Simulation summary

According to DFT (r2SCAN), a neutral vacancy on the Co sublattice (V$_\text{Co}$) (site 2 of 5) in Co$_{7}$Ge (Pmm2) (Ge-rich limit, 32-atom supercell) has a defect formation energy of 1.27 eV. According to PET-OMat-S (machine-learned potential), the Mn$_{3}$Ni (100) surface (I4/mmm) (slab thickness = 3.5 Å) has a surface energy of 2.30 J/m². According to N12, Al on the Sn site (Al$_\text{Sn}$) (site 1 of 3) in LaPtSn$_{2}$ (P2$_{1}$/m) (1-in-16 replacement) has a density of states within about 0.4 eV of the Fermi level of 0.453 states/eV per atom. At the DFT-PBEsol level, Ru$_{5}$Ni$_{2}$ (R-3m) shows a lowest optical phonon at the zone centre (negative if imaginary) of 60.46 cm⁻¹. At the PBEsol+DMFT level, vanadium on the Pt site (4-fold site) in Pt$_{2}$Si (P31m) (1-in-18 replacement) shows a largest lasting moment of a d shell in the paramagnet of 1.968 μB and a largest instantaneous moment of a d shell of 2.516 μB. According to DFT-PBEsol, a neutral Rh vacancy in Ba3Rh2BiO9 (P-3m1) (30-atom cell) (remark: doubtful: the moment doesn't fit the electron count, so bands are partly filled on this k-mesh) has a net spin moment of the cell of 6.376 μB and a largest spin moment on one atom of 1.143 μB. According to hybrid DFT (HSE06), BaPtS$_{6}$ (P-1) has a lattice constant a of 5.592 Å, a lattice constant b of 5.963 Å, a lattice constant c of 7.776 Å, a density of 3.620 g/cm³, a mean distance to the nearest neighbour of 2.219 Å and a mean distance from Pt to its 4 nearest neighbours of 2.339 Å. According to DFT (r2SCAN), the (111) surface of Cu2P (Fm-3m) (12.5 Å film) has a surface energy of 0.76 J/m². According to r2SCAN+rVV10, the CuPS (010) surface (Pnma) (slab thickness = 7.1 Å) has an electron affinity of 5.30 eV. At the hybrid DFT (HSE06) level, the (100) surface of Ba2SrAg (Pnma) (4.2 Å film) shows a calculated band gap of 0.00 eV. According to MACE-MPA-0 (machine-learned potential), Na3Bi3ZrS8 (R-3m) has a bulk modulus of 36 GPa. According to SevenNet-0 (machine-learned potential), Mg$_{4}$Rh$_{3}$Cu (I4/mmm) has a bulk modulus of 108 GPa. At the MACE-MPA-0 (machine-learned potential) level, BaSr$_{2}$Fe$_{2}$Si$_{4}$O$_{14}$ (C2) shows a bulk modulus of 101 GPa. According to N12-SX, the CsPbCl$_{2}$Br (100) surface (P4/mbm) (slab thickness = 7.7 Å) has a calculated smallest direct gap of 3.751 eV. When bulk CsPbCl2Br (alloy, Pnma) is measured, the band gap is 2.88 eV. At the vdW-DF-cx level, Au on the Cu site (Au$_\text{Cu}$) in NbCo$_{2}$Cu (Fm-3m) (1-in-8 replacement) (remark: doubtful: it includes the strain energy of another functional's geometry) shows a substitution energy of 0.21 eV. According to r2SCAN+rVV10, Mg$_{5}$CrSi$_{6}$O$_{18}$ (P-1) (intermediate pair) has a net spin moment of the cell of 8 μB and a largest spin moment on one atom of 3.297 μB.